Calculated properties

Task: estimate the PET-OMat-S+D3(BJ) (machine-learned potential) result for chalcopyrite lithium indium disulfide.
Answer: c44 25.78 GPa, Poisson's ratio (Hill) 0.324, longitudinal wave speed cL in a polycrystal 4.299 km/s, S-wave velocity of the polycrystalline material 2.196 km/s and θD^el 260.9 K

Q: What does PBEsol give for indium mononitride in No. 187?
A: The atomic volume is 13.0 Å3/atom.
Measurements on InN (P63mc) find a volume of 15.39 Å³/atom (diffraction).

Task: estimate the PET-OMat-S (machine-learned potential) result for AuAg2 in No. 139 (remark: without LO-TO splitting).
Answer: highest-frequency Γ mode without LO–TO splitting 144 1/cm

Q: What does r2SCAN+rVV10 give for SnHfCa2O6 in No. 12 (remark: doubtful)?
A: The mh* (harmonic average over directions) is 2.226 m₀.

Q: What does HSE06 give for MnAuO2 in No. 12 (with the lattice vectors of AgMnO2)?
A: The calculated VBM–CBM gap is 1.11 eV.

Q: What does r²SCAN give for Al3PAs2 in No. 119 (ε_biax = +1.6% in the (110) plane)?
A: The min. optical phonon freq. at Γ (imag. as negative) is 102.8 1/cm, the average lattice thermal conductivity at 300 K is 53.78 W/(m K), the lattice thermal conductivity perpendicular to the c axis at 300 K is 59.94 W/(m K) and the average lattice thermal conductivity of the isotopically pure crystal at 300 K is 53.78 W/(m K).

Q: What does HSE06 give for GaAlAsN in R3m?
A: The calculated VBM–CBM gap is 0.00 eV.

Task: estimate the AM05 result for Al4MgCa in No. 216.
Answer: atomic volume 19.8 Å3/atom

Q: What does HSEsol give for V5TiSb2 in No. 115?
A: The calculated VBM–CBM gap is 0.00 eV.

Task: estimate the PBEsol result for Al4Ga2PNAs4 in No. 8.
Answer: calculated smallest valence-to-conduction band gap at the same k-point 0.255 eV

Q: What does HSE06 give for Ga2Al3As5 in Cm (at 1 GPa)?
A: The calculated VBM–CBM gap is 2.04 eV.

Task: estimate the LDA result for Cd2Mg2SSe3 in P3m1.
Answer: ΔEf -0.93 eV atom⁻¹